DFT results

Crystal; Space group; System; Functional; Remark; Result; measured
ordered Nb0.25Ta0.75; Cmmm; at the lattice parameters of NbW3; r2SCAN+SOC; -; "DOS within ~0.2 eV of E_F 1.252 states/eV per atom; average electron speed at the Fermi level 4.983 10⁵ m/s"; -
Cu2GeO2; C2/c; -; MACE-MPA-0 (machine-learned potential); -; V/N 13 Å3/atom; -
AlB3N4; Pmm2; -; rev-vdW-DF2; -; "lattice parameter a 2.646 Å; lattice parameter b 6.387 Å; unit-cell parameter c 4.717 Å; theoretical density 2.404 g/cc; average nearest-neighbour interatomic distance 1.503 Å; shortest N nearest-neighbour distance 1.369 Å"; -
Al5B2P7; Imm2; -; GFN1-xTB (tight binding); -; V/N 19 Å3/atom; -
ordered Cd0.5Zn0.5S; P3m1; +3% (0001) biaxial strain; DFT-PBE; without LO-TO splitting; top zone-centre optical mode 312 cm^-1; -
chalcopyrite CuAlSe2; I-42d; +1.5% (001) biaxial strain; PET-OMAD-S (machine-learned potential); -; V/N 22 Å3/atom; unstrained CuAlSe2 (I-42d): volume = 21.54 Å³/atom (diffraction)
ordered Ge0.2Si0.8C; I-4; at the lattice parameters of SnSi4C5; DFT-PBEsol; -; m_h* (harmonic average over directions) 0.450 m₀; -
ZnSiN2; R-3m; -; DFT-r2SCAN; -; electron band mass 0.42 m₀; -
MnCr2O4; F-43m; +2% biaxial strain in the (001) plane, other dimensions held; rigid-ion Morse (force field); -; "strain energy per atom 9.458 meV/atom; mean biaxial stress (tension positive) 6.602 GPa"; -
LaAgVO4; P4/nmm; -; PBE+U; -; "lattice parameter a 3.972 Å; unit-cell parameter c 12.50 Å"; -
cubic BaTiO3; Pm-3m; -; AM05; -; V/N 13 Å3/atom; volume = 12.87 Å³/atom (diffraction)
La2CdTiO6; Fm-3m; -; DFT-PBEsol; doubtful; electron band mass 0.78 m₀; -
24R-SiC; R3m; -; PET-OMat-S (machine-learned potential); -; V/N 10 Å3/atom; volume = 10.37 Å³/atom (24-layer polytype, diffraction)
nitratine (NaNO3); R-3c; +0.75% biaxial strain in the (0001) plane; PBE+D3(BJ); -; V/N 13 Å3/atom; unstrained NaNO3 (R-3c): volume = 12.48 Å³/atom (293 K, diffraction)
W2C; Pnnm; -; revTPSS; -; V/N 12 Å3/atom; -
SnCdO2; P4mm; -; vdW-DF-cx; -; E_f -1.1 eV per atom; -
MgGaAlO4; Imma; -1% biaxial strain in the (001) plane; DFT-PBE; doubtful; m_h* (harmonic average over directions) 1.797 m₀; -
Sc4InYN6; Cm; -; WC; -; m_h* (harmonic average over directions) 0.482 m₀; -
Ag2CO3; P21/m; -2.4% uniaxial strain along [010]; WC; -; "strain energy per atom 2.175 meV/atom; σ (uniaxial, tension positive) -2.402 GPa"; -
GeSi2O6; C222; -; SevenNet-0 (machine-learned potential); -; V/N 15 Å3/atom; -
ordered PdIrGe0.5Si0.5; P-6m2; -; DFT (LDA); -; V/N 14 Å3/atom; -
ZrMoN2; R-3m; -; MACE-MPA-0 (machine-learned potential); -; "G_Hill 69.48 GPa; E_Hill 189.0 GPa; elastic stiffness coefficient c11 322.7 GPa; elastic stiffness coefficient c12 179.5 GPa; elastic stiffness coefficient c13 188.0 GPa; elastic stiffness coefficient c33 272.6 GPa"; -
ordered CaZr0.5Hf0.5O3; Fm-3m; at the lattice parameters of Sr2ZrHfO6; PBE+rVV10L; -; m_h* (harmonic average over directions) 1.292 m₀; -
AuIn8Sb; C222; -; DFT-PBEsol; doubtful: it includes the strain energy of another functional's geometry; E_f 0.0 eV per atom; -